First-principles data

Q: What does SevenNet-l3i5+D3(BJ) (machine-learned potential) give for HfSSe (space group P21/m) (-1.6% uniaxial strain along [001]) (remark: without LO-TO splitting)?
A: The highest zone-center phonon is 316 cm⁻¹.

Q: What does DFT (PBE) give for palladium cobalt silicide (PdCoSi2) (space group Pmc21)?
A: The volume is 13.3 Å³ per atom.

Task: estimate the rSCAN result for HfTi4N5 (space group I4/m) (-4.5% biaxial strain in the (100) plane).
Answer: density of states within about 0.2 eV of the Fermi level 0.389 states/eV per atom

Q: What does GLLB-SC give for Mg2PBr (space group R3m) (-3% biaxial strain in the (11-20) plane, other dimensions held) (remark: doubtful)?
A: The hole mass (harmonic mean over directions) is 0.562 m_e.

In the lab, unstrained Cs2PtI6 (Fm-3m) shows a band gap of 1.3 eV (powder, experimental gap).
Q: What does DFT (r2SCAN) give for cesium platinum iodide (Cs2PtI6) (space group Fm-3m) (+2.4% biaxial strain in the (111) plane, other dimensions held)?
A: The calculated band gap is 0.85 eV.

Task: estimate the CHGNet 0.3.0 (machine-learned potential) result for zirconium tantalum aluminum carbide (Zr3TaAl2C2) (space group P3m1) (-1.5% uniaxial strain along [0001]).
Answer: volume 16.4 Å³ per atom

Task: estimate the PET-OMAD-S (machine-learned potential) result for Cs2PbBrI5 (space group I4mm).
Answer: volume 42.4 Å³ per atom

Task: estimate the PBE+D3(BJ) result for LuNbP2I2 (space group Pm) (+1.5% biaxial strain in the (100) plane).
Answer: longest distance from I to its first shell of neighbours 3.127 Å and strain normal to the (100) plane -0.637 %

Task: estimate the DFT (PBE) result for Ru4GeSi (space group P-6m2) (at 6 GPa) (remark: doubtful).
Answer: largest spin moment on one atom 0.420 μB

Q: What does PBE+D3(BJ) give for a sheet of Hf4Se3S3Te2?
A: The mean distance to the nearest neighbour is 2.624 Å, the height between the outermost atoms is 9.637 Å, the lattice constant a is 3.705 Å, the lattice constant b is 6.426 Å and the mean distance from the Hf site to its 6 nearest neighbours is 2.673 Å.

Q: What does DFT (PBE) give for Pb3Al intermetallic (space group P-6m2)?
A: The density of states within about 0.2 eV of the Fermi level is 0.579 states/eV per atom and the mean Fermi velocity is 9.408 10⁵ m/s.

Task: estimate the DFT (PBEsol) result for zirconium nitride (ZrN) (space group P63/mmc) (remark: doubtful).
Answer: mean Fermi velocity 4.800 10⁵ m/s